AgBa2Br5 (C2/c), on the lattice of AgPb2Br5
functional: DFT-r2SCAN
lowest optical phonon frequency at Γ (imaginary shown as negative): 28.03 cm⁻¹
mean clamped-ion dielectric constant: 3.862
static refractive index n(0) averaged over directions: 1.965

ordered Ga0.5Al0.5Sb (R3m), (0001)-plane biaxial strain: +2.4%, cell clamped out of plane
functional: WC
energy relative to the unstrained structure: 12.04 meV per atom
average in-plane stress (tensile positive): 2.787 GPa

Ta2AlScO8 (Imm2)
functional: DFT-PBEsol
static refractive index n(0) averaged over directions: 2.250

Si5C2Ge3 (R3m), at 2 GPa
functional: HSE12s
mean atomic volume: 16.2 Å3/atom

AuPdBa2P2 (P-6m2), at 6 GPa
functional: DFT-HSE06
lowest optical phonon frequency at Γ (imaginary shown as negative): 71.11 cm⁻¹

ZnPb3STe3 (Amm2)
functional: DFT-HSE06
calculated energy gap: 1.18 eV

Ga2InP3 (P63mc)
functional: DFT (LDA)
mean atomic volume: 21.5 Å3/atom

Ti2Si3C5 (I-4m2)
functional: DFT-r2SCAN
unit cell dimension a: 3.157 Å
lattice parameter c: 22.91 Å
density: 3.491 g cm⁻³
nearest-neighbor distance averaged over all atoms: 1.932 Å

SiGe7 (P-4m2), at 4 GPa
functional: PET-MAD-S 1.6 (machine-learned potential)
mean atomic volume: 21.4 Å3/atom

BiMgAg (C2/m)
functional: MACE-MPA-0 (machine-learned potential)
lowest optical phonon frequency at Γ (imaginary shown as negative): 19.06 cm⁻¹

SnCsTe3 (P-1)
functional: DFT-HSE06
calculated energy gap: 1.25 eV

stannite ZnCu2SiS4
functional: DFT-r2SCAN
mean atomic volume: 17.9 Å3/atom
measured: ZnCu2SiS4 (Pmn21): volume = 18.26 Å³/atom (296 K, diffraction)